Computed values

With vdW-DF-cx, we obtain for a NaZnAs(100) slab [P4/nmm, No. 129] (4.1-Å-thick slab) an electron affinity of 2.46 eV.

With HSE06 hybrid DFT, we obtain for the Zn_In defect (site 2 of 3) in InAlN₂ [P3m1, No. 156] (Zn doping level: 11.1%) (remark: doubtful) a net spin moment of the cell of 0.111 μB and a largest spin moment on one atom of 0.021 μB.

With TPSS, we obtain for a (101) film of RbInTe2 (about 8 Å thick, with Au for the outermost Rb) an electron affinity of 3.96 eV.

As measured, K3Au3Sb2 (R-3m) has a = 6.198, c = 21.52 Å (diffraction). With DFT (PBE), we obtain for K3Au3Sb2 [R-3m] a lattice constant a of 6.380 Å and a lattice constant c of 21.80 Å.